Calculated properties

Formula & Space group & expt. & Functional & Shear modulus G [GPa] & Young's modulus E [GPa] \\
\hline
Ba2C3 & I-43d & - & DFT-r2SCAN & 23 & 60 \\
Fe2AlSi & Fm-3m & - & DFT-r2SCAN & 144 & 360 \\
NaCu2VO4 & I-42m & - & r2SCAN+U & 24 & 65 \\
LiFeAl4O8 & F-43m & - & r2SCAN+U & 102 & 260 \\
Cs3Ca2Mo2O8(AsO4) & C2/c & - & DFT-r2SCAN & 23 & 59 \\
Mo4TcSi3 & I4/mcm & - & DFT-r2SCAN & 120 & 313 \\
NiPt6I14 & Cmce & - & DFT-r2SCAN & 3 & 7 \\
ScSbTe3 & R-3 & - & r2SCAN+D4 & 18 & 49 \\
GeTe & Cmc21 & GeTe (R3m): shear modulus = 23.4 GPa (ultrasonic pulse-echo time of flight); GeTe (rhombohedral, R3m): Young's modulus = 58.5 GPa (ceramic, 300 K, derived from ultrasonic sound velocities) & r2SCAN+rVV10 & 14 & 36 \\
Li4La3Pt4 & Immm & - & DFT-r2SCAN & 23 & 63 \\
BiPtSbO6 & P312 & - & r2SCAN+rVV10 & 63 & 167 \\
Ti2RuRh & Fm-3m & - & DFT-PBEsol & 68 & 184 \\
LaAg8Zn4 & I4/mmm & - & DFT-r2SCAN & 25 & 70 \\
YCu3O3 & Im-3 & - & r2SCAN+U & 38 & 101 \\
K6Ta3Nb3O12(BO3)4 & Pmc21 & - & DFT-r2SCAN & 57 & 150 \\
GaGeAs & P3m1 & - & r2SCAN+rVV10 & 50 & 122 \\
Sr2HgS3 & I4/mmm & - & r2SCAN+rVV10 & 29 & 74 \\
LiTi6N7 & R-3 & - & DFT-r2SCAN & 200 & 480 \\
GeSiTe3 & R-3 & - & r2SCAN+rVV10 & 11 & 27 \\
MgZn4O5 & I4/m & - & DFT-r2SCAN & 84 & 219 \\
lanthanum niobate & P2/c & - & DFT-r2SCAN & 57 & 151 \\
TaNbGeSi3 & P4mm & - & DFT-r2SCAN & 141 & 335 \\
In2SnO5 & Cmcm & - & DFT-r2SCAN & 54 & 147 \\
ordered AuCd0.75Zn0.25 & P-3m1 & - & DFT-r2SCAN & 20 & 55 \\